Formula & Symmetry & Case & experimental value & Method & Remark & top zone-centre optical mode [cm-1] \\
\hline
ordered Cd0.5Hg0.5S & #156 & +2.4% biaxial strain in the (10-10) plane, other dimensions held & - & PET-MAD-S 1.6 (machine-learned potential) & without LO-TO splitting & 269 \\
InAgAu & #216 & - & - & GGA-PBEsol & without LO-TO splitting & 147 \\
CsCl-type ZnLa & #221 & - & - & WC & without LO-TO splitting & 121 \\
Mo4Cr3N7 & C2/m & - & - & SevenNet-l3i5 (machine-learned potential) & without LO-TO splitting & 686 \\
GaPt2 & #189 & - & - & PET-OMat-S (machine-learned potential) & without LO-TO splitting & 207 \\
TiLi5NAs2 & #123 & - & - & MACE-MPA-0 (machine-learned potential) & without LO-TO splitting & 587 \\
WSiC2 & #156 & +2.25% biaxial strain in the (0001) plane & - & GGA-PBE & without LO-TO splitting & 736 \\
Y3BePS4 & #215 & - & - & GGA-PBE & without LO-TO splitting & 586 \\
CuAu3I4 & #166 & - & - & PET-OMat-S (machine-learned potential) & without LO-TO splitting & 114 \\
ZrSiS & #129 & +0.8% uniaxial strain along [100] & unstrained ZrSiS (tetragonal PbFCl-type, P4/nmm): highest zone-centre phonon = 347 cm⁻¹ (single crystal, 300 K, Raman spectroscopy) & GGA-PBE & without LO-TO splitting & 336 \\
WC-type MoN & P-6m2 & +0.8% biaxial strain in the (0001) plane & - & GGA-PBEsol & without LO-TO splitting & 505 \\
ordered Sn0.5Ge0.5O2 & #65 & +3.6% shear strain between [001] and [010] & - & GGA-PBE & without LO-TO splitting & 728 \\
ordered Sc0.5In0.5N & #156 & - & - & GGA-PBEsol & without LO-TO splitting & 561 \\
MgGeN2 & #156 & +2.25% shear strain between [1-100] and [0001] & - & GGA-PBEsol & without LO-TO splitting & 817 \\
ordered LiCl0.5Br0.5 & #156 & - & - & revPBE+D3(BJ) & without LO-TO splitting & 395 \\
TaHfSi8C10 & #8 & - & - & GFN1-xTB (tight binding) & without LO-TO splitting & 775 \\
PbTe & #194 & -4.5% biaxial strain in the (0001) plane & unstrained PbTe (Fm-3m): highest zone-centre phonon = 31.7 cm⁻¹ (a transverse optical mode, at 300 K) & DFT-LDA & without LO-TO splitting & 116 \\
rhombohedral double perovskite BiBa2SbO6 & - & -0.8% biaxial strain in the (10-10) plane & - & MACE-MPA-0 (machine-learned potential) & without LO-TO splitting & 672 \\
VTaS8 & #89 & - & - & PET-OMat-S (machine-learned potential) & without LO-TO splitting & 389 \\
Hf3GeO8 & #111 & on the lattice of Hf3ZrO8 & - & GGA-PBEsol & without LO-TO splitting & 703 \\
YLaO3 & #164 & +1% biaxial strain in the (10-10) plane & - & GGA-PBEsol & without LO-TO splitting & 538 \\
ordered MoS1.75Se0.25 & #156 & - & - & SevenNet-l3i5+D3(BJ) (machine-learned potential) & without LO-TO splitting & 473 \\
HfCaSb2S2 & #99 & - & - & PET-MAD-S 1.6 (machine-learned potential) & without LO-TO splitting & 290 \\
ordered Sn0.2Si0.8C & #44 & - & - & GFN1-xTB (tight binding) & without LO-TO splitting & 871 \\